Ru₃PdGe₂Si₂ (space group No. 6), keeping the PdNi₃Ge₂Si₂ lattice | DFT-PBEsol | electronic density of states near the Fermi level (within about 0.2 eV): 0.609 states/eV per atom
SnZn₂SiO₆ (space group No. 146) | SevenNet-l3i5 (machine-learned potential) | bulk modulus B0: 127 GPa
sodium metaantimonite (space group No. 99), +2% (110) biaxial strain | DFT-PBEsol (remark: doubtful) | unit-cell parameter a: 3.933 Å | lattice parameter c: 3.991 Å | crystal density: 4.755 g/cm3
MnNaAs (space group No. 129) | AM05 (remark: not the ground state) | net spin moment: 0.6 μ_B/atom
Ge4Sn (space group I-4m2) | DFT-PBEsol | heat of formation: 0.0 eV atom⁻¹
CrNaSe₂ (space group No. 166) | PET-OMat-S (machine-learned potential) | minimum optical phonon frequency ω_min at the Γ point (imaginary modes negative): 117.2 1/cm
Ga₃Zn₃Pt₄ (space group No. 10), +0.8% (001) biaxial strain | DFT-PBE | volume: 17 Å3/atom
Ta4RuS8 (space group P-3m1), +1.5% biaxial strain in the (0001) plane | LDA+SOC | calculated band gap: 0.0 eV
SnGeSb₄Te₈, 2D sheet, +2% uniaxial strain along the shortest lattice vector, other dimensions fixed | DFT-PBE | hole effective mass mh* harmonically averaged over directions: 0.433 m0 | total energy per atom referenced to zero strain: 2.078 meV atom⁻¹ | uniaxial stress as force per unit width (positive for tension): 1.591 N/m
LiPdAl2 (space group Fm-3m) | PET-OMAD-S (machine-learned potential) (remark: without LO-TO splitting) | highest-frequency Γ mode without LO–TO splitting: 421 1/cm
ilmenite-type lithium metaniobate (space group No. 148) | PET-OMAD-S (machine-learned potential) | minimum optical phonon frequency ω_min at the Γ point (imaginary modes negative): 156.8 1/cm
Al₄SbAs₃ (space group No. 215), ε_[001] = +1.5%, uniaxial | SCAN | calculated band gap: 1.0 eV
AlIn₇P₇As (space group No. 6) | DFT (r2SCAN) | heat of formation: -0.4 eV atom⁻¹
cubic LaCoO3 (space group Pm-3m), at 5 GPa | WC | electronic density of states near the Fermi level (within about 0.2 eV): 0.823 states/eV per atom | spin polarisation near the Fermi level: -79.86 %
ZnCd₄MgS₆ (space group No. 156) | GLLB-SC | effective mass of electrons: 0.21 m0
SnSi7 (space group P-43m), on the lattice of GeSi7 | MACE-MPA-0 (machine-learned potential) | bulk modulus B0: 108 GPa
Ti3Mo3Ga4 (space group Amm2) | DFT-PBEsol | heat of formation: -0.3 eV atom⁻¹
Hg₅CdTe₆ (space group No. 5) | DFT (LDA) | effective mass of electrons: 0.27 m0
ScLaB₂S₆ (space group No. 148) | DFT (r2SCAN) | volume: 22 Å3/atom
theta-CuAl₂, +1% (001) biaxial strain | DFT-PBEsol | volume: 15 Å3/atom; vs experimental value: unstrained CuAl2 (I4/mcm): volume 14.96 Å³/atom (diffraction)
silicon(IV) oxide (space group No. 141) | DFT-PBEsol | unit-cell parameter a: 3.501 Å | lattice parameter c: 8.471 Å | crystal density: 3.844 g/cm3 | average distance from each atom to its closest neighbor: 1.766 Å | shortest interatomic distance involving Si: 1.766 Å; vs experimental value: SiO2 (α-tridymite): density 2.27 g/cm³ (298 K)
CuCo (space group No. 221) | DFT (LDA) | electronic density of states near the Fermi level (within about 0.2 eV): 0.875 states/eV per atom | ⟨vF⟩: 3.484 10⁵ m/s | spin polarisation near the Fermi level: -61.72 % | largest on-site spin moment: 1.487 μ_B
Nb₄Ta₂C₃N₃ (space group No. 156) | DFT-PBEsol | electronic density of states near the Fermi level (within about 0.4 eV): 0.391 states/eV per atom
SnGeO₄ (space group No. 119), ε_[001] = +2.4%, uniaxial | DFT-PBE | average transverse strain: -0.816 %
RuTiLa₂O₆ (space group No. 123), 4 GPa | DFT (r2SCAN) | unit-cell parameter a: 3.951 Å | lattice parameter c: 7.736 Å | crystal density: 7.187 g/cm3 | average distance from each atom to its closest neighbor: 2.089 Å | shortest Ti nearest-neighbour distance: 1.878 Å | distance from titanium to the furthest atom in its first coordination sphere: 1.976 Å
NiPtRbF₅ (space group No. 74) | PBE+U | heat of formation: -2.2 eV atom⁻¹
zinc-blende CdSe (space group F-43m), +1.5% uniaxial strain along [001] | bond-order (force field) | total energy per atom referenced to zero strain: 0.828 meV atom⁻¹ | longitudinal stress in uniaxial tension (+) or compression (−): 0.616 GPa
delafossite copper tantalum nitride, ε_[11̄00] = -3%, uniaxial | PET-OMAD-S (machine-learned potential) | volume: 12 Å3/atom; vs experimental value: unstrained CuTaN2 (R-3m): volume 12.38 Å³/atom (293 K, diffraction)
rock-salt carborundum (space group No. 225) | DFT (r2SCAN) (remark: doubtful: it includes the strain energy of another functional's geometry) | energy relative to the P63mc (form 1) phase: 854.7 meV atom⁻¹
SnCdO₂ (space group No. 99) | HSE06@PBE | calculated band gap: 1.1 eV
TiHfSr₂O₆ (space group No. 25), +2.4% (001) biaxial strain | DFT-PBEsol | distance from titanium to the furthest atom in its first coordination sphere: 2.152 Å | strain perpendicular to the (001) plane: -1.483 %
AlBaSiH (space group No. 156) | DFT-PBE (remark: without LO-TO splitting) | highest-frequency Γ mode without LO–TO splitting: 1242 1/cm